First-principles data

Experiment gives unstrained ZnS (zincblende, F-43m) a band gap of 3.68 eV (300 K). With HSE06@PBE, we obtain for zinc-blende ZnS (F-43m, no. 216) (+2% biaxial strain in the (001) plane, other dimensions held) a computed band gap of 3.15 eV.

With DFT-PBE, we obtain for NaCl-type GaTe a density of states within about 0.2 eV of the Fermi level of 0.416 states/eV per atom.

With DFT-r2SCAN, we obtain for cubic Pt2BeAg (Fm-3m, no. 225) a computed band gap of 0.00 eV.

Calculations on orthorhombic ordered Sr0.5Ca0.5RuO3 (Amm2, no. 38) with DFT-PBEsol yield a lattice constant a of 7.300 Å, a lattice constant b of 3.175 Å, a lattice constant c of 9.785 Å, a density of 6.237 g/cm³ and a mean distance to the nearest neighbour of 2.063 Å.

Calculations on LaCl3 (Fm-3m) with DFT-PBEsol yield a volume of 21.4 Å³/atom.

Calculations on rhombohedral SrGa2TiO6 (R32, no. 155) with DFT-PBEsol yield a volume of 10.9 Å³/atom.

Calculations on tetragonal Ni9Ga3C (P4/mmm, no. 123) (-1.5% biaxial strain in the (001) plane) with PET-OMat-S (machine-learned potential) yield a volume of 11.1 Å³/atom.

With PBE+U, we obtain for CoNi6O8 (I4/mmm) a magnetic moment of 0.00 μB/atom.

Calculations on cubic Laves phase SrIr2 with MACE-MPA-0 (machine-learned potential) yield a formation energy of -0.27 eV/atom.

Calculations on orthorhombic ordered Cd0.75Zn0.25Se (Pmc2_1, no. 26) with DFT-PBEsol yield a formation energy of -0.58 eV/atom.

Calculations on hexagonal MnSe (P6_3/mmc, no. 194) (+1% biaxial strain in the (10-10) plane) with MACE-MPA-0 (machine-learned potential) (remark: without LO-TO splitting) yield a highest zone-center phonon of 175 cm-1.

With DFT-PBEsol, we obtain for cubic Tl2TeCl6 (Fm-3m, no. 225) (+2% uniaxial strain along [001]) a hole mass (harmonic mean over directions) of 3.579 m_e.

With DFT-r2SCAN, we obtain for tetragonal Sr2ZrNbO6 (P4/mmm, no. 123) a volume of 13.7 Å³/atom.

Calculations on Pt6InAs (P4/mmm) with DFT-PBE yield a formation energy of -0.18 eV/atom.

Calculations on a free-standing 2D crystal of NiO with DFT-r2SCAN (remark: doubtful) yield a work function of 5.02 eV.

Calculations on Mn3Sb (Pm-3m) with SevenNet-l3i5 (machine-learned potential) yield a longitudinal speed of sound in a polycrystal of 5.990 km/s, a transverse speed of sound in a polycrystal of 3.224 km/s and an elastic Debye temperature of 446.2 K.

Calculations on a free-standing 2D crystal of Bi3Sb3SeS2Te6 (-0.8% biaxial strain in its plane) with DFT-PBEsol yield a computed band gap of 0.86 eV.

With DFT-PBE, we obtain for hexagonal VNb5N6 (P-6m2, no. 187) (-1% biaxial strain in the (11-20) plane) a strain normal to the (11-20) plane of 0.653 %.

Calculations on CuInSe2 (P-4m2) with WC yield a lowest optical phonon at the zone centre (negative if imaginary) of 49.35 cm⁻¹.

In experiments on LaNbO4 (C2/c), the optical gap is 4.35 eV (from a fit that allows for excitons, at an unstated temperature, by diffuse reflectance, on a powder). Calculations on orthorhombic LaNbO4 (Pmc2_1, no. 26) with DFT-HSE06 yield a computed smallest direct gap of 4.338 eV.

With PW91, we obtain for rhombohedral LiAgCl2 (R-3m, no. 166) an electron effective mass of 0.56 m_e.

Experimentally, ZrSiSe (P4/nmm) has a bulk modulus of 80 GPa (tetragonal P4/nmm, 298 K, Birch-Murnaghan fit, B0' = 16, high-pressure synchrotron XRD). With DFT-r2SCAN, we obtain for ZrSiSe (P4/nmm) a bulk modulus of 106 GPa.

With DFT (LDA), we obtain for trigonal In2GaS4 (P3m1, no. 156) a density of states within about 0.2 eV of the Fermi level of 0.423 states/eV per atom.

Calculations on trigonal TiCrNb2N4 (P3m1, no. 156) (at 2.5 GPa) with DFT-PBEsol yield a magnetic moment of 0.25 μB/atom.